{"compound": "Ba2Zr3S8", "space_group": "C2/m", "method": "r2SCAN+rVV10", "volume per atom [Å^3/atom]": 27.4}
{"compound": "Gd3 Pd4 Si4", "space_group": "Immm, no. 71", "system": "(100)-oriented surface", "method": "r2SCAN+rVV10", "specific surface energy [J/m2]": 1.59}
{"compound": "Hf24Zr8N", "space_group": "C2", "system": "no spin", "method": "r2SCAN", "crystallographic density D_x [g/cm^3]": 11.46, "E_coh [eV per atom]": 6.27, "electronic DOS g(E_F) [per eV per atom]": 0.594}
{"compound": "YFe3", "space_group": "P63/mmc", "method": "r2SCAN", "ΔE_f [eV per atom]": 0.01}
{"compound": "Fe1 Hf48 Mg15 N16", "space_group": "Fmm2, no. 42", "system": "treated as non-magnetic", "method": "r2SCAN", "volume per atom [Å^3/atom]": 17.6}
{"compound": "ordered inverse spinel Zn2TiO4", "system": "start: r²SCAN, carriers: electrons", "method": "G0W0 from r2SCAN, with spin-orbit coupling where it matters, averaged at 300 K, over all directions", "average electron effective mass (G0W0) [m_e]": 2.04}
{"compound": "TlNi2Se2", "space_group": "I4/mmm", "method": "r2SCAN, with faces that a learned potential relaxed and DFT didn't", "nanoparticle formation energy ΔE_f at a size of 5 nm, using slab models relaxed only with a machine-learned interatomic potential [eV per atom]": -0.231}
{"compound": "CsSbTe2", "space_group": "R-3m", "method": "r2SCAN+rVV10", "G [GPa]": 17, "elastic modulus [GPa]": 42}
{"compound": "P2 Zr1", "space_group": "Pnma, no. 62", "system": "(210)-oriented surface", "method": "r2SCAN", "non-dissociative N2 adsorption energy with the r2SCAN functional [eV]": -0.54}
{"compound": "Mg6 Pr1 Si2", "space_group": "P4/mmm, no. 123", "method": "r2SCAN", "crystallographic density D_x [g/cm^3]": 2.91, "formation energy with respect to competing phases [meV atom⁻¹]": 20, "electronic DOS g(E_F) [per eV per atom]": 0.32}
{"compound": "Ir1 Mo1 Ti2", "space_group": "Fm-3m, no. 225", "system": "(111)-oriented surface", "method": "r2SCAN+rVV10", "workfunction [eV]": 3.74}
{"compound": "Ga2 Pd8 Te1", "space_group": "P4/mmm, no. 123", "system": "(001)-oriented surface", "method": "r2SCAN", "specific surface energy [J/m2]": 1.07}
{"compound": "As4 Cd1 Mg1 Sn2", "space_group": "I-4, no. 82", "system": "zinc incorporated on the cadmium sublattice", "method": "the study of a defect (r2SCAN+rVV10, against HSE06's band edges)", "defect formation energy for a midgap Fermi level, minimized over the allowed atomic chemical potentials [eV]": 0.13, "defect formation energy E_f (most stable site, E_F at mid-gap, growth conditions favoring the defect) [eV]": 0.13}
{"compound": "Cd2 Cu1 In1 S4", "space_group": "I-42m, no. 121", "method": "HSE06", "magnetization M [μB/atom]": 0.00}
{"compound": "Mg3 O12 Si4", "space_group": "Cc, no. 9", "method": "DD-RSH-CAM", "computed difference between the lowest direct and fundamental band gaps (E_dir − E_g) in DD-RSH-CAM [eV]": 0.00}
{"compound": "Cu12As4S13 tennantite", "experiment": "density = 4.642 g/cm³ (tetrahedrite, 298 K, X-ray diffraction)", "method": "r2SCAN", "crystallographic density D_x [g/cm^3]": 4.70, "formation energy with respect to competing phases [meV atom⁻¹]": 16, "E_coh [eV per atom]": 3.61, "electronic DOS g(E_F) [per eV per atom]": 0.59}
{"compound": "In1 O6 Ru1 Sr2", "space_group": "C2/m, no. 12", "system": "(110)-oriented surface", "method": "r2SCAN", "specific surface energy [J/m2]": 1.46}
{"compound": "B1 Li1 S3 Sr1", "space_group": "Pnma, no. 62", "experiment": "volume = 20.16 Å³/atom (diffraction)", "method": "r2SCAN", "volume per atom [Å^3/atom]": 20.3}
{"compound": "C3 Si29", "space_group": "I-43m, no. 217", "system": "treated as non-magnetic", "method": "B3LYP", "volume per atom [Å^3/atom]": 18.4}
{"compound": "MgTiRh", "space_group": "P4/nmm", "system": "neutral Mg vacancy, Mg-rich", "method": "r2SCAN", "formation energy E_f [eV]": 2.06}
{"compound": "Co8 Fe1", "space_group": "I4/mmm, no. 139", "method": "r2SCAN+rVV10", "magnetization M [μB/atom]": 1.93}
{"compound": "O1 Sr3 Zn1", "space_group": "Pm-3m, no. 221", "method": "r2SCAN", "volume per atom [Å^3/atom]": 27.5}
{"compound": "Ce1 Hf1 O4", "space_group": "C2/c, no. 15", "system": "(010)-oriented surface", "method": "r2SCAN", "E_ads of intact H2O with the calculation's own functional [eV]": -0.99}
{"compound": "In2AlN3", "space_group": "Cmc21", "system": "(100) surface", "method": "r2SCAN", "specific surface energy [J/m2]": 1.70}
{"compound": "Ba1 Ga2 Ge2 O8", "space_group": "C2/c, no. 15", "method": "HSE06", "computed energy band gap [eV]": 5.33}
{"compound": "As2 Sb1 Sc5", "space_group": "Pnma, no. 62", "method": "r2SCAN+rVV10", "ΔE_f [eV per atom]": -1.09}
{"compound": "Hf9W4Se", "space_group": "P63/mmc", "method": "r2SCAN", "bulk elastic modulus [GPa]": 141}
{"compound": "Ga8 Se3 Te12", "space_group": "C2/c, no. 15", "method": "the study of doping limits (r2SCAN+rVV10, against HSE06's band edges)", "n-type doping limit (E_CBM − E_F) [eV]": 0.49}
{"compound": "C2 Ta3", "space_group": "P-3m1, no. 164", "method": "r2SCAN", "surface energy γ of the lowest-energy face in its most stable termination [J/m2]": 2.46, "work function ϕ of the energetically favoured termination of the easiest-to-form crystal face [eV]": 4.84}
{"compound": "orthorhombic GdCrO3", "method": "r2SCAN+U+rVV10", "remark": "the magnetic order is undecided", "magnetization M [μB/atom]": 0.00}
{"compound": "Ni1 Ru1 Si2 Y1", "space_group": "I-4m2, no. 119", "method": "r2SCAN", "magnetization M [μB/atom]": 0.00}
{"compound": "Mg2MnWO6", "space_group": "R3", "system": "(10-10) surface", "method": "r2SCAN+U+rVV10", "IE (semilocal DFT) [eV]": 4.77, "electron affinity (semilocal DFT) [eV]": 2.40}